Calculated properties

- PbV3O7 (space group P21/m): PBE+U V/N 12.4 Å³ per atom
- Re3Si (space group Pm-3n): MACE-MPA-0 (machine-learned potential) V/N 14.2 Å³ per atom
- ScInO3 (space group P63/mmc): r2SCAN V/N 12.9 Å³ per atom
- VSnS4 (space group P-3m1), under uniaxial strain of -1% in the [1-100] direction: LDA V/N 18.7 Å³ per atom
- ordered Mg0.25Zn0.75Cl2 (space group Immm): PET-MAD-S 1.6+D3(BJ) (machine-learned potential) V/N 20.8 Å³ per atom
- cubic perovskite PbSnO3: PBE V/N 14.0 Å³ per atom; vs expt.: PbSnO3 (Fd-3m): volume 15.39 Å³/atom (diffraction)
- KNaFeF4 (space group I4mm), +2% uniaxial strain along [001]: PBEsol V/N 14.9 Å³ per atom
- wurtzite CdTe (space group P63mc): PBEsol V/N 34.2 Å³ per atom; vs expt.: CdTe (F-43m): volume 34.01 Å³/atom (diffraction)